First-principles data

perovskite KMgF3 in Pm-3m by BLYP -> single-crystal elastic constant C33 116 GPa, single-crystal elastic constant C44 43.4 GPa, single-crystal elastic constant C66 43.4 GPa [experiment: C44 = 50 GPa (298 K, ultrasonic pulse superposition)]